PET-OMAD-S+D3(BJ) (machine-learned potential) gives Y₂ScInN₄ (space group No. 139) (+1% biaxial strain in the (110) plane) a volume per atom of 13.0 Å^3/atom.
GGA-PBE gives Ag₆PAs (space group No. 123) a volume per atom of 17.6 Å^3/atom.
r2SCAN meta-GGA predicts that Pb₂BiTaO₆ (space group No. 225) has a volume per atom of 15.4 Å^3/atom.
RPBE predicts that aluminium arsenide (+0.8% biaxial strain in the (110) plane) has a volume per atom of 24.7 Å^3/atom. In experiments on unstrained AlAs (F-43m), the volume is 22.67 Å³/atom (diffraction).